In the lab, bulk ZnO (P63mc) shows a band gap of 3.2 eV (bulk). According to hybrid DFT (HSE06), the (11-20) surface of wurtzite ZnO (P63mc) (9.9 Å film) has a calculated E_gap of 2.83 eV. At the DFT (PBEsol) level, SiGeO4 (C2221) shows a calculated E_gap of 4.33 eV. In experiments on Si0.5Ge0.5 (alloy, amorphous), the optical gap is 1.45 eV (film, hydrogenated a-Si,Ge:H, about 50 at.% Ge, glow discharge, Tauc plot). According to DFT (PBE), the (010) face of SiGe (Cm) (4.0 Å slab, dangling bonds saturated with H) has a calculated E_gap of 2.03 eV. Experiment gives Ga0.75Al0.25As (alloy, F-43m) a band gap of 1.81 eV (film, 300 K, direct, reflectivity). According to HSE06@PBE, the (11-20) face of AlGa3As4 (P3m1) (slab thickness = 8.0 Å) has a calculated E_gap of 2.09 eV. At the HSE06@PBE level, the (100) face of BaTeS2 (P-421m) (slab thickness = 14.4 Å) shows a calculated E_gap of 2.04 eV. At the DFT (PBE) level, the (110) face of Ni2WTi (P4/mmm) (slab thickness = 3.7 Å) shows a calculated E_gap of 0.00 eV. Measurements on ZnCdSe2 (alloy, F-43m) find a band gap of 2.1 eV (experimental value quoted from Adachi's 2009 compilation). At the HSE06@PBE level, ZnCdSe2 (Pmc21) shows a calculated E_gap of 1.71 eV. At the hybrid DFT (HSE06) level, an isolated sheet of Pb3SnS2Se2 (remark: doubtful: the step to a band edge, which was taken from another method's bands, may not hold here) shows a calculated E_gap of 1.90 eV.